Simulation summary

TaNbVN3 [P3m1], +0.5% isotropic strain within the (0001) plane by r2SCAN-L -> atomic volume 10.3 A^3/atom
Mn2Pt3Ni5 [P4/mmm] by PBEsol -> atomic volume 12.3 A^3/atom
C6H5ClN2 [P-1] by rVV10 -> atomic volume 11.3 A^3/atom [measured: volume = 12.61 Å³/atom (123 K, diffraction)]
SnSi5C6 [R3], -3% [0001] uniaxial strain by PBEsol -> atomic volume 10.9 A^3/atom
B2 NiMn, -0.5% isotropic strain within the (001) plane by LDA -> atomic volume 11.3 A^3/atom [measured: unstrained NiMn (Pm-3m): volume = 13.23 Å³/atom (diffraction)]
CoFe [Pnma] by HSE06 -> atomic volume 12.2 A^3/atom [measured: CoFe (Pm-3m): volume = 11.66 Å³/atom (diffraction)]
SbNiF6 [R-3], at 3 GPa by PBEsol -> atomic volume 12.6 A^3/atom
VTe3 [Cmcm] by r2SCAN+D3(BJ) -> atomic volume 24.6 A^3/atom
Cs3AlF6 [Fm-3m] by PBEsol -> atomic volume 19.6 A^3/atom [measured: volume = 20.26 Å³/atom (diffraction)]
PdInF6 [C2/m] by r2SCAN+rVV10 -> atomic volume 13.4 A^3/atom
Re2WS4Te2 [P3m1] by rev-vdW-DF2 -> atomic volume 21.2 A^3/atom
Cu3NbSe4 [I-42m] by PET-OMat-S (machine-learned potential) -> atomic volume 22.3 A^3/atom
C7H3ClN2O2 [P-1], +0.8% [010] uniaxial strain by r2SCAN+D3(BJ) -> atomic volume 12.2 A^3/atom [measured: unstrained C7H3ClN2O2 (P-1): volume = 12.91 Å³/atom (294 K, diffraction)]
C2HgN2Se2 [C2/m], P = 0.5 GPa by SevenNet-0+D3(BJ) (machine-learned potential) (remark: doubtful: it relaxed to a cell whose proportions differ from the given one's by over 8%) -> atomic volume 20.3 A^3/atom
B5PAs3Sb [R3m], +1% biaxial strain in the (0001) plane by r2SCAN -> atomic volume 14.4 A^3/atom
TaNb5Mo6 [Immm], -3% isotropic strain within the (100) plane by SevenNet-0 (machine-learned potential) -> atomic volume 16.8 A^3/atom